Relaxed structures from a DFT study of interstitial Cr in Sc2O3 (Ia-3)

They can include metastable forms and reference structures, such as a clean host or a free molecule. Learned potentials proposed many of the starting structures, and made any amorphous part.

A periodic cell (CrO48Sc32), relaxed in DD-RSH-CAM:
81
Lattice="0 0 -9.8336 0 9.8336 0 9.8336 0 0" pbc="T T T"
Sc 4.929 4.918 -9.83
Sc 9.83 4.927 -9.83
Sc 4.917 9.831 -9.832
Sc 9.831 9.83 -9.821
O 3.53 1.301 -8.892
O 6.29 3.609 -8.909
O 1.401 6.199 -8.891
O 8.456 8.523 -8.846
O 3.949 8.459 -8.554
O 6.195 0.965 -8.46
O 8.892 1.4 -8.549
O 0.941 3.536 -8.536
O 3.625 3.977 -8.455
O 8.523 5.902 -8.454
O 5.903 6.293 -8.523
O 1.306 8.909 -8.459
Sc 4.908 2.46 -7.731
Sc 0.066 7.357 -7.708
Sc 2.802 0.012 -7.378
Sc 7.708 0.064 -7.391
Sc 2.114 4.903 -7.371
Sc 7.041 4.85 -7.358
Cr 7.375 7.374 -7.375
Sc 0.008 2.455 -7.018
Sc 4.85 7.391 -7.041
O 1.29 0.937 -6.295
O 8.554 3.949 -6.289
O 3.61 5.839 -6.29
O 6.226 8.846 -6.294
O 3.974 1.379 -6.213
O 5.858 3.514 -6.2
O 0.966 6.289 -6.195
O 8.847 8.455 -6.226
O 1.386 3.614 -5.857
O 6.294 6.226 -5.902
O 3.515 8.549 -5.858
O 8.46 1.305 -5.84
Sc 2.461 2.1 -4.914
Sc 7.379 2.802 -4.904
Sc 4.919 4.919 -4.929
Sc 9.832 4.916 -4.917
Sc 2.461 7.017 -4.908
Sc 7.392 7.708 -4.851
Sc 4.919 9.821 -4.918
Sc 9.822 9.829 -4.918
O 6.295 1.29 -3.978
O 3.54 3.62 -3.976
O 1.38 8.535 -3.975
O 8.46 6.194 -3.949
O 0.939 1.376 -3.621
O 8.893 3.529 -3.615
O 3.979 6.294 -3.625
O 5.841 8.459 -3.61
O 3.622 0.939 -3.539
O 6.213 3.974 -3.536
O 1.302 5.857 -3.53
O 8.549 8.891 -3.514
Sc 4.916 2.46 -2.815
Sc 0.012 7.37 -2.802
Sc 2.101 0.001 -2.462
Sc 7.017 0.008 -2.46
Sc 2.815 4.914 -2.455
Sc 7.732 4.907 -2.455
Sc 0.001 2.455 -2.1
Sc 4.904 7.378 -2.114
O 8.536 0.94 -1.379
O 1.294 3.976 -1.376
O 6.2 5.858 -1.401
O 3.614 8.892 -1.386
O 5.857 1.386 -1.3
O 3.976 3.539 -1.294
O 8.909 6.29 -1.306
O 0.937 8.454 -1.291
O 6.29 8.553 -0.966
O 1.376 1.293 -0.94
O 8.454 3.625 -0.937
O 3.536 6.212 -0.941
Sc 7.358 7.04 -0.065
Sc 7.371 2.113 -0.011
Sc 2.454 2.814 -0.002
Sc 2.455 7.731 -0.008

A periodic cell (CrO48Sc32, charge +2, net moment 4 μB), relaxed in DD-RSH-CAM:
81
Lattice="0 0 -9.8336 0 9.8336 0 9.8336 0 0" pbc="T T T"
O 3.349 1.288 -8.853
O 6.295 3.612 -8.902
O 1.379 6.194 -8.903
O 8.39 8.493 -8.898
Cr 1.276 1.204 -8.627
O 9.037 1.307 -8.575
O 6.204 0.953 -8.465
O 0.933 3.521 -8.535
O 3.627 3.986 -8.497
O 8.533 5.836 -8.46
O 5.86 6.283 -8.546
O 3.999 8.433 -8.523
O 1.285 8.858 -8.48
Sc 4.906 2.466 -7.721
Sc 9.832 7.348 -7.724
Sc 2.1 4.922 -7.379
Sc 7.005 4.914 -7.387
Sc 7.728 9.822 -7.37
Sc 2.955 9.674 -7.254
Sc 4.957 7.325 -7.013
Sc 9.723 2.594 -6.915
O 1.306 0.985 -6.504
O 8.49 4.027 -6.253
O 3.62 5.836 -6.313
O 6.229 8.885 -6.307
O 3.997 1.325 -6.208
O 5.833 3.519 -6.227
O 0.941 6.295 -6.221
O 8.897 8.461 -6.225
O 8.442 1.319 -5.869
O 6.303 6.199 -5.867
O 1.34 3.624 -5.844
O 3.599 8.48 -5.804
Sc 2.473 2.114 -4.936
Sc 7.34 2.822 -4.897
Sc 4.913 4.91 -4.93
Sc 9.824 4.939 -4.894
Sc 2.461 6.998 -4.923
Sc 7.376 7.717 -4.927
Sc 4.952 9.821 -4.894
Sc 9.815 9.819 -4.93
O 6.294 1.293 -3.973
O 3.526 3.61 -4.008
O 8.445 6.211 -3.977
O 1.389 8.55 -4.017
O 0.953 1.378 -3.639
O 8.886 3.53 -3.618
O 3.975 6.292 -3.636
O 5.869 8.437 -3.627
O 8.544 8.902 -3.554
O 3.619 0.938 -3.541
O 6.202 3.972 -3.544
O 1.296 5.868 -3.549
Sc 9.826 7.35 -2.859
Sc 4.914 2.457 -2.834
Sc 2.823 4.947 -2.508
Sc 7.716 4.917 -2.468
Sc 2.114 9.819 -2.495
Sc 6.98 9.823 -2.493
Sc 9.816 2.471 -2.112
Sc 4.91 7.37 -2.12
O 8.482 0.932 -1.433
O 1.307 3.984 -1.415
O 6.205 5.862 -1.398
O 0.937 8.416 -1.355
O 3.608 8.895 -1.381
O 5.828 1.386 -1.291
O 4.013 3.582 -1.346
O 8.886 6.307 -1.304
O 8.448 3.61 -0.95
O 3.531 6.214 -0.955
O 6.284 8.542 -0.942
O 1.309 1.289 -0.824
Sc 9.583 9.589 -0.236
Sc 2.55 2.989 -0.119
Sc 7.343 2.115 -0.025
Sc 4.944 4.942 -0.018
Sc 9.814 4.923 -0.005
Sc 7.346 6.981 -0.014
Sc 2.456 7.714 -0.006
Sc 4.911 9.811 -0.025

A periodic cell (CrO48Sc32, charge +2, net moment 4 μB), relaxed in HSE06 with forces of up to 0.11 eV/Å left:
81
Lattice="0 0 -9.8336 0 9.8336 0 9.8336 0 0" pbc="T T T"
Sc 4.93 0.019 -9.827
Sc 7.399 2.116 -9.819
Sc 2.461 7.735 -9.813
Sc 7.355 7.049 -9.675
O 3.537 1.3 -8.892
O 6.311 3.63 -8.932
O 1.389 6.207 -8.918
O 8.461 8.544 -8.878
O 8.917 1.377 -8.56
O 0.942 3.54 -8.575
O 5.843 6.277 -8.567
O 3.998 8.449 -8.553
O 3.645 3.988 -8.493
O 8.55 5.861 -8.455
O 1.306 8.894 -8.461
O 6.228 0.957 -8.448
Sc 4.921 2.455 -7.742
Sc 0.045 7.371 -7.743
Sc 7.751 0.024 -7.395
Sc 2.12 4.901 -7.403
Sc 7.034 4.87 -7.395
Sc 2.833 9.827 -7.387
Sc 0.032 2.44 -7.047
Sc 4.908 7.357 -7.048
O 1.308 0.906 -6.297
O 8.558 3.938 -6.342
O 3.647 5.835 -6.329
O 6.236 8.867 -6.334
O 4.011 1.355 -6.215
O 5.87 3.517 -6.229
O 0.955 6.279 -6.237
O 8.944 8.452 -6.223
O 8.475 1.264 -5.858
O 1.416 3.595 -5.898
O 6.325 6.184 -5.912
O 3.564 8.521 -5.872
Sc 7.432 7.68 -5.115
Sc 7.388 2.778 -4.971
Sc 0.023 4.875 -4.964
Sc 2.492 6.992 -4.977
Sc 2.485 2.086 -4.942
Sc 4.935 4.905 -4.938
Sc 0.041 9.832 -4.93
Sc 4.935 9.807 -4.943
O 6.31 1.269 -4.005
O 3.55 3.609 -4.004
O 8.473 6.14 -4.021
O 1.436 8.528 -4.002
O 8.915 3.459 -3.661
O 3.653 0.904 -3.551
O 0.964 1.367 -3.636
O 1.34 5.804 -3.588
O 3.973 6.302 -3.646
O 5.982 8.336 -3.585
O 6.223 3.934 -3.549
O 8.537 8.737 -3.433
Sc 4.902 2.45 -2.842
Sc 0.217 7.327 -2.848
Sc 2.123 0.014 -2.467
Sc 7.765 4.729 -2.514
Sc 2.829 4.88 -2.49
Cr 7.393 7.364 -2.478
Sc 7.022 0.166 -2.442
Sc 0.051 2.444 -2.115
Sc 4.736 7.402 -2.108
O 6.249 5.991 -1.523
O 8.563 0.961 -1.408
O 1.299 3.991 -1.405
O 8.804 6.391 -1.371
O 3.613 8.924 -1.369
O 5.872 1.436 -1.295
O 3.989 3.528 -1.321
O 0.98 8.426 -1.309
O 1.403 1.286 -0.952
O 8.476 3.626 -0.951
O 3.517 6.199 -0.955
O 6.313 8.588 -0.936
Sc 2.468 2.81 -0.014
Sc 0.018 4.921 -0.013
Sc 4.912 4.896 -0.025
Sc 0.017 9.823 -0.019

A periodic cell (CrO48Sc32, charge +3, net moment 3 μB), relaxed in HSE06:
81
Lattice="0 0 -9.8336 0 9.8336 0 9.8336 0 0" pbc="T T T"
Sc 0.015 0.022 -9.818
Sc 4.918 0.051 -9.812
Sc 7.393 2.133 -9.792
Sc 2.461 2.826 -9.826
Sc 0.021 4.923 -9.786
Sc 4.879 4.91 -9.825
Sc 2.469 7.75 -9.783
Sc 7.377 7.067 -9.613
O 3.554 1.304 -8.9
O 6.291 3.646 -8.919
O 1.39 6.229 -8.881
O 8.451 8.573 -8.831
O 5.827 6.295 -8.56
O 8.905 1.405 -8.528
O 0.931 3.559 -8.537
O 3.628 3.997 -8.461
O 4.007 8.476 -8.547
O 6.223 0.958 -8.443
O 8.552 5.878 -8.414
O 1.304 8.915 -8.433
Sc 4.918 2.47 -7.728
Sc 0.041 7.399 -7.705
Sc 2.82 0.018 -7.37
Sc 7.741 0.055 -7.361
Sc 2.104 4.921 -7.37
Sc 7.014 4.883 -7.379
Sc 0.005 2.468 -7.012
Sc 4.881 7.373 -7.035
O 1.295 0.941 -6.279
O 8.534 3.979 -6.297
O 3.619 5.858 -6.307
O 6.205 8.894 -6.325
O 3.992 1.38 -6.203
O 5.852 3.533 -6.212
O 0.916 6.297 -6.194
O 8.93 8.476 -6.179
O 6.306 6.199 -5.908
O 3.532 8.542 -5.859
O 8.466 1.292 -5.821
O 1.369 3.634 -5.841
Sc 7.38 7.706 -5.125
Sc 4.901 0.015 -4.954
Sc 2.453 7.022 -4.957
Sc 0.045 0.029 -4.915
Sc 2.464 2.112 -4.915
Sc 7.364 2.804 -4.949
Sc 0.009 4.884 -4.93
Sc 4.908 4.916 -4.923
O 6.29 1.278 -4.005
O 3.528 3.626 -3.979
O 1.419 8.559 -3.961
O 8.267 6.248 -3.816
O 0.951 1.397 -3.61
O 8.883 3.516 -3.627
O 3.923 6.317 -3.64
O 6.012 8.277 -3.592
O 3.638 0.92 -3.541
O 6.192 3.933 -3.523
O 1.271 5.836 -3.543
O 8.517 8.748 -3.342
Sc 4.878 2.459 -2.816
Sc 0.218 7.385 -2.774
Sc 7.058 0.222 -2.456
Sc 7.699 4.716 -2.45
Sc 2.796 4.89 -2.468
Cr 7.377 7.386 -2.452
Sc 2.125 0.049 -2.439
Sc 0.046 2.479 -2.091
Sc 4.704 7.388 -2.133
O 6.238 6.024 -1.562
O 8.565 1.006 -1.384
O 1.284 4.018 -1.366
O 3.65 8.937 -1.363
O 5.873 1.423 -1.281
O 3.972 3.542 -1.298
O 8.743 6.498 -1.313
O 1 8.455 -1.266
O 6.485 8.526 -1.087
O 1.395 1.313 -0.927
O 8.468 3.66 -0.901
O 3.504 6.213 -0.945

A periodic cell (CrO48Sc32, charge +2, net moment 2 μB), relaxed in DD-RSH-CAM:
81
Lattice="0 0 -9.8336 0 9.8336 0 9.8336 0 0" pbc="T T T"
Sc 7.403 2.111 -9.824
Sc 0.028 4.911 -9.828
Sc 2.472 7.73 -9.811
Sc 7.385 7.036 -9.721
O 3.565 1.287 -8.919
O 6.308 3.624 -8.935
O 1.393 6.212 -8.903
O 8.465 8.542 -8.879
O 8.915 1.376 -8.55
O 0.95 3.538 -8.558
O 5.855 6.271 -8.577
O 4.014 8.451 -8.565
O 6.24 0.94 -8.471
O 3.638 3.976 -8.489
O 8.558 5.856 -8.455
O 1.316 8.888 -8.461
Sc 4.931 2.451 -7.755
Sc 0.035 7.374 -7.733
Sc 7.754 0.015 -7.389
Sc 2.116 4.902 -7.396
Sc 7.034 4.88 -7.401
Sc 2.837 9.827 -7.393
Sc 4.917 7.355 -7.057
Sc 0.022 2.443 -7.035
O 1.315 0.919 -6.301
O 8.547 3.954 -6.318
O 3.637 5.84 -6.327
O 6.229 8.872 -6.336
O 4.004 1.357 -6.232
O 5.87 3.519 -6.241
O 0.939 6.277 -6.224
O 8.931 8.456 -6.212
O 8.479 1.271 -5.855
O 1.387 3.607 -5.871
O 6.321 6.186 -5.912
O 3.559 8.515 -5.887
Sc 7.401 7.692 -5.069
Sc 7.382 2.784 -4.966
Sc 0.013 4.877 -4.95
Sc 2.479 6.998 -4.978
Sc 4.926 9.816 -4.963
Sc 2.479 2.086 -4.941
Sc 4.931 4.897 -4.946
Sc 0.045 9.831 -4.933
O 6.301 1.268 -4.017
O 3.549 3.604 -4.003
O 1.432 8.529 -3.986
O 8.372 6.206 -3.887
O 3.955 6.292 -3.656
O 3.649 0.91 -3.559
O 0.968 1.365 -3.629
O 8.904 3.491 -3.648
O 6.221 3.927 -3.557
O 1.309 5.819 -3.579
O 5.974 8.33 -3.615
O 8.547 8.762 -3.427
Sc 4.905 2.447 -2.842
Sc 0.21 7.351 -2.816
Sc 2.136 0.021 -2.464
Sc 7.049 0.15 -2.476
Sc 7.738 4.745 -2.481
Sc 2.818 4.874 -2.492
Cr 7.393 7.364 -2.478
Sc 0.048 2.448 -2.115
Sc 4.742 7.377 -2.141
O 6.239 5.966 -1.53
O 8.566 0.968 -1.399
O 1.305 3.984 -1.397
O 3.644 8.909 -1.376
O 5.882 1.403 -1.309
O 3.985 3.529 -1.327
O 8.812 6.398 -1.342
O 0.998 8.437 -1.301
O 6.413 8.521 -1.069
O 1.403 1.291 -0.954
O 3.52 6.201 -0.969
O 8.486 3.627 -0.939
Sc 4.939 0.019 -0.005
Sc 2.474 2.808 -0.016
Sc 4.908 4.897 -0.025
Sc 0.023 9.831 -0.009

A periodic cell (CrO48Sc32, charge +2, net moment 4 μB), relaxed in DD-RSH-CAM:
81
Lattice="0 0 -9.8336 0 9.8336 0 9.8336 0 0" pbc="T T T"
Sc 4.929 0.017 -9.827
Sc 7.397 2.117 -9.818
Sc 2.464 7.733 -9.817
Sc 7.356 7.045 -9.67
O 3.541 1.302 -8.889
O 6.305 3.627 -8.928
O 1.384 6.21 -8.918
O 8.464 8.541 -8.874
O 8.914 1.375 -8.556
O 0.949 3.542 -8.569
O 5.846 6.271 -8.562
O 3.996 8.452 -8.551
O 6.23 0.957 -8.455
O 3.639 3.981 -8.494
O 8.55 5.861 -8.46
O 1.311 8.888 -8.468
Sc 4.92 2.451 -7.742
Sc 0.046 7.371 -7.742
Sc 7.75 0.027 -7.396
Sc 2.121 4.901 -7.403
Sc 7.036 4.868 -7.394
Sc 2.833 9.827 -7.388
Sc 0.033 2.444 -7.047
Sc 4.907 7.357 -7.049
O 1.314 0.913 -6.296
O 8.556 3.939 -6.334
O 3.642 5.84 -6.323
O 6.236 8.868 -6.33
O 4.003 1.352 -6.22
O 5.873 3.519 -6.233
O 0.957 6.276 -6.239
O 8.941 8.457 -6.228
O 8.481 1.267 -5.862
O 1.412 3.593 -5.901
O 6.322 6.187 -5.915
O 3.568 8.518 -5.872
Sc 7.431 7.684 -5.12
Sc 7.389 2.777 -4.971
Sc 0.025 4.877 -4.963
Sc 2.489 6.994 -4.973
Sc 0.049 0 -4.936
Sc 2.484 2.089 -4.942
Sc 4.934 4.903 -4.941
Sc 4.932 9.812 -4.944
O 6.305 1.272 -4.002
O 3.556 3.607 -4.002
O 8.471 6.145 -4.015
O 1.431 8.528 -3.998
O 8.91 3.469 -3.656
O 3.652 0.911 -3.555
O 0.966 1.362 -3.636
O 6.228 3.932 -3.556
O 1.336 5.81 -3.586
O 3.97 6.295 -3.644
O 5.978 8.341 -3.588
O 8.534 8.739 -3.445
Sc 4.903 2.454 -2.838
Sc 0.211 7.334 -2.848
Sc 2.125 0.018 -2.468
Sc 7.762 4.731 -2.511
Sc 2.827 4.877 -2.489
Cr 7.393 7.364 -2.478
Sc 7.025 0.163 -2.446
Sc 0.05 2.44 -2.118
Sc 4.742 7.394 -2.108
O 6.253 5.989 -1.512
O 8.559 0.963 -1.401
O 1.3 3.983 -1.401
O 8.808 6.387 -1.368
O 3.616 8.919 -1.371
O 5.877 1.426 -1.3
O 3.988 3.532 -1.321
O 0.983 8.433 -1.312
O 1.397 1.288 -0.954
O 8.481 3.623 -0.954
O 3.522 6.199 -0.958
O 6.316 8.583 -0.942
Sc 2.469 2.806 -0.014
Sc 0.021 4.916 -0.012
Sc 4.904 4.895 -0.019
Sc 0.018 9.825 -0.016

A periodic cell (CrO48Sc32, charge +5, atomic moments summing to 0.9 μB), relaxed in r2SCAN:
81
Lattice="0 0 -9.8336 0 9.8336 0 9.8336 0 0" pbc="T T T"
Sc 7.33 6.987 -9.83
O 6.299 3.645 -8.89
O 1.381 6.217 -8.86
O 8.413 8.465 -8.852
O 3.179 1.276 -8.835
Cr 1.258 1.199 -8.734
O 9.13 1.26 -8.605
O 1.233 9.268 -8.566
O 1.125 2.979 -8.508
O 3.622 3.98 -8.51
O 5.86 6.332 -8.539
O 3.913 8.459 -8.506
O 6.209 0.976 -8.446
O 8.564 5.79 -8.446
Sc 4.94 2.5 -7.679
Sc 9.761 7.268 -7.672
Sc 7.003 4.926 -7.362
Sc 2.174 4.946 -7.319
Sc 7.718 9.799 -7.345
Sc 2.965 9.726 -7.148
Sc 4.96 7.353 -7.002
Sc 9.694 2.535 -6.84
O 1.294 0.976 -6.511
O 8.499 4.032 -6.26
O 3.635 5.84 -6.318
O 6.224 8.897 -6.314
O 4.008 1.355 -6.199
O 5.833 3.527 -6.211
O 0.954 6.308 -6.197
O 8.916 8.444 -6.195
O 8.422 1.296 -5.854
O 1.351 3.638 -5.882
O 6.316 6.21 -5.852
O 3.606 8.489 -5.751
Sc 2.479 2.145 -4.914
Sc 7.337 2.836 -4.885
Sc 4.936 4.934 -4.906
Sc 9.828 4.946 -4.889
Sc 2.472 7.002 -4.898
Sc 7.378 7.715 -4.905
Sc 4.975 9.832 -4.876
Sc 9.805 9.821 -4.893
O 6.315 1.306 -3.974
O 3.516 3.638 -4.015
O 8.446 6.216 -3.968
O 1.406 8.556 -4.014
O 0.97 1.39 -3.596
O 8.897 3.532 -3.62
O 3.99 6.315 -3.629
O 5.882 8.443 -3.622
O 3.633 0.95 -3.532
O 6.212 3.994 -3.535
O 1.293 5.853 -3.517
O 8.566 8.922 -3.499
Sc 4.934 2.471 -2.859
Sc 0.007 7.355 -2.865
Sc 6.973 0.017 -2.504
Sc 7.702 4.94 -2.482
Sc 2.837 4.967 -2.518
Sc 2.154 9.782 -2.54
Sc 9.788 2.51 -2.136
Sc 4.936 7.382 -2.135
O 8.465 1.01 -1.467
O 4.105 3.633 -1.379
O 6.216 5.889 -1.401
O 3.646 8.91 -1.383
O 5.787 1.409 -1.267
O 1.334 3.949 -1.349
O 8.913 6.354 -1.283
O 0.965 8.422 -1.323
O 8.455 3.664 -0.924
O 3.523 6.229 -0.945
O 6.342 8.576 -0.907
O 1.278 1.251 -0.703
Sc 9.444 9.537 -0.338
Sc 2.703 2.971 -0.198
Sc 9.804 5.013 -0.102
Sc 7.302 2.16 -0.043
Sc 4.969 4.983 -0.01
Sc 2.507 7.7 -0.05
Sc 4.959 9.784 -0.012

A periodic cell (CrO48Sc32, charge +3, net moment 3 μB), relaxed in DD-RSH-CAM with forces of up to 0.11 eV/Å left:
81
Lattice="0 0 -9.8336 0 9.8336 0 9.8336 0 0" pbc="T T T"
Sc 0.004 0.01 -9.824
Sc 4.903 0.04 -9.813
Sc 7.384 2.122 -9.799
Sc 2.445 2.815 -9.828
Sc 0.012 4.907 -9.789
Sc 2.457 7.733 -9.794
Sc 7.366 7.058 -9.624
O 3.544 1.294 -8.906
O 6.274 3.629 -8.926
O 1.371 6.22 -8.881
O 8.443 8.558 -8.833
O 5.817 6.276 -8.576
O 3.993 8.461 -8.554
O 6.215 0.949 -8.456
O 8.888 1.382 -8.53
O 0.92 3.548 -8.536
O 3.609 3.982 -8.47
O 8.535 5.868 -8.43
O 1.293 8.895 -8.446
Sc 4.905 2.458 -7.736
Sc 0.025 7.387 -7.709
Sc 7.725 0.036 -7.366
Sc 2.089 4.907 -7.374
Sc 7.001 4.87 -7.39
Sc 2.809 9.831 -7.383
Sc 9.824 2.452 -7.019
Sc 4.87 7.353 -7.05
O 1.286 0.925 -6.288
O 8.512 3.959 -6.301
O 3.603 5.847 -6.31
O 6.192 8.872 -6.323
O 3.975 1.36 -6.221
O 5.842 3.525 -6.225
O 0.902 6.28 -6.203
O 8.914 8.465 -6.179
O 1.354 3.613 -5.851
O 6.285 6.183 -5.922
O 3.525 8.518 -5.874
O 8.457 1.276 -5.832
Sc 7.364 7.683 -5.131
Sc 4.881 0.002 -4.967
Sc 7.347 2.782 -4.959
Sc 2.439 7.005 -4.962
Sc 0.038 0.02 -4.923
Sc 2.452 2.093 -4.927
Sc 4.889 4.895 -4.934
Sc 9.828 4.864 -4.944
O 6.27 1.256 -4.009
O 3.513 3.605 -3.985
O 1.397 8.54 -3.967
O 8.246 6.23 -3.819
O 3.62 0.908 -3.552
O 0.944 1.38 -3.612
O 8.868 3.502 -3.634
O 1.25 5.822 -3.557
O 3.903 6.291 -3.647
O 6.004 8.251 -3.598
O 6.178 3.907 -3.54
O 8.503 8.729 -3.339
Sc 4.862 2.443 -2.827
Sc 0.204 7.373 -2.774
Sc 7.052 0.21 -2.459
Sc 7.678 4.695 -2.464
Sc 2.778 4.875 -2.479
Cr 7.365 7.37 -2.462
Sc 2.114 0.031 -2.446
Sc 0.032 2.463 -2.098
Sc 4.689 7.37 -2.146
O 6.225 6.009 -1.582
O 8.552 0.999 -1.382
O 1.273 3.998 -1.369
O 3.642 8.92 -1.366
O 5.86 1.404 -1.289
O 3.952 3.528 -1.312
O 8.724 6.488 -1.324
O 0.993 8.448 -1.273
O 6.483 8.508 -1.103
O 3.497 6.198 -0.957
O 1.381 1.302 -0.937
O 8.46 3.649 -0.914
Sc 4.859 4.89 0
